hybrid DFT (HSE06) gives CuP2 (space group P21/c) a computed E_gap of 1.52 eV. As measured, it has a band gap of 1.55 eV (optical absorption edge at room temperature).

DFT-PBEsol predicts that CuPt-ordered InGaP2 (space group R3m) (remark: without LO-TO splitting) has a top zone-centre optical mode of 352 cm-1. Measurements on InGaP2 (alloy, F-43m) find a highest zone-centre phonon of 372 cm⁻¹ (infrared transmission).

DFT (LDA) predicts that PbSnSSe (space group P4/mmm, #123) (+2% strain along [110], no Poisson relaxation) has a lowest optical phonon frequency at Γ (imaginary shown as negative) of -98.39 cm-1.

DFT (LDA) gives KLaSn2O6 (space group P4/mmm) a computed E_gap of 1.76 eV.

DFT (r2SCAN) gives delta-niobium(III) nitride a bulk modulus B0 of 325 GPa. In experiments on it, the bulk modulus is 319 GPa (on a polycrystal).

DFT-PBE gives KAlTi2O6 (space group P4/mmm, #123) a theoretical density of 3.727 g/cm3, an average nearest-neighbor distance of 2.052 Å, a length of lattice vector a of 3.905 Å, a cell parameter along the c axis of 7.531 Å and an average nearest-neighbor distance at the 12-coordinate Al site of 2.568 Å.

DFT (LDA) predicts that ordered Si2.5Ge0.5C2 (space group R3m, #160) has a formation energy per atom of 0.00 eV/atom.

DFT-PBE gives InCuO (space group Aem2, #39) (-3% axial strain in the [100] direction) a mean density of states in a window of roughly ±0.4 eV centred on EF of 0.191 states/eV per atom, an E_strained − E_unstrained of 0.724 meV per atom and an axial stress under uniaxial loading (tensile positive) of -0.409 GPa.

rigid-ion Morse (force field) gives ZrSi3O8 (space group Cmmm) an atomic volume of 9.4 Å3/atom.

PBE0@PBE predicts that CdZnSSe (space group Pmc21, #26) (+1.2% axial strain in the [010] direction) has a computed direct band gap of 2.714 eV. In experiments on Cd0.5Zn0.5S0.5Se0.5 (wurtzite, P63mc), the band gap is 2.45 eV (film, 300 K, optical transmission).

DFT (r2SCAN) predicts that fluorite-type SnO2 (space group Fm-3m) (remark: doubtful) has an atomic volume of 10.8 Å3/atom. Experiment gives SnO2 (P42/mnm) a volume of 11.97 Å³/atom (diffraction).

DFT (LDA) gives ordered Hf0.25Zr0.75Se2 (space group P-43m, #215) (at a pressure of 2 GPa) a computed E_gap of 0.34 eV.

r²SCAN+rVV10 predicts that ordered In0.25Ga0.75Se (space group P3m1, #156) ((0001) biaxial strain, ε = -2%) has a harmonic average of the effective mass of holes over crystal directions of 0.338 m_0, an E_strained − E_unstrained of 7.558 meV per atom and an average in-plane normal stress (+ tensile, − compressive) of -2.450 GPa.

DFT-PBEsol predicts that Mg2CdO3 (space group Immm, #71) ((001) biaxial strain, ε = +3%) has a longest Cd–neighbour distance in the first coordination sphere of 2.330 Å and a strain component in the direction normal to (001) of -1.744 %.

DFT-PBEsol predicts that strontium titanium trioxide (space group P4mm, #99) has a computed direct band gap of 2.279 eV. Experimentally, SrTiO3 (cubic perovskite, Pm-3m) has a smallest direct gap of 3.77 eV (single crystal, 300 K, spectroscopic ellipsometry).

DFT-PBE gives K3Cu3As2 (space group R-3m, #166) a computed E_gap of 1.31 eV.

DFT (r2SCAN) gives Pt2Al3 (space group P-3m1, #164) (at a pressure of 4 GPa) a computed E_gap of 0.00 eV.

SCAN gives CoCu (space group P-6m2, #187) a mean density of states in a window of roughly ±0.2 eV centred on EF of 0.478 states/eV per atom, a ⟨vF⟩ of 5.673 10⁵ m/s, a DOS spin polarization near EF of -39.40 % and a largest local spin magnetic moment μ_spin of 1.911 μ_B.

AM05 predicts that sodium iodide (space group Fm-3m, #225) ((111) in-plane biaxial strain of +1%, no out-of-plane cell relaxation) has an average electron effective mass of 0.28 m_0.

DFT (LDA) predicts that Mn3IrCu2Al6 (space group P2/m, #10) (at a pressure of 4.5 GPa) has a net spin moment of 0.47 μB per atom.

PBE+D3(BJ) predicts that AsSb3Se3Te3 (space group Cm, #8) has an atomic volume of 28.4 Å3/atom.

DFT-PBE gives KNa2SbBr6 (space group P4/m) a theoretical density of 3.006 g/cm3, an average nearest-neighbor distance of 2.944 Å, a length of lattice vector a of 8.086 Å, a cell parameter along the c axis of 5.799 Å and a mean first-shell distance at the Br site of 2.844 Å.

hybrid DFT (HSE06) gives Hg2SSe (space group P-4m2) (+0.5% uniaxial strain along [001]) a computed E_gap of 0.00 eV.

DFT (r2SCAN) predicts that Hg3Zn3OTe5 (space group P3m1, #156) has a formation energy per atom of -0.26 eV/atom.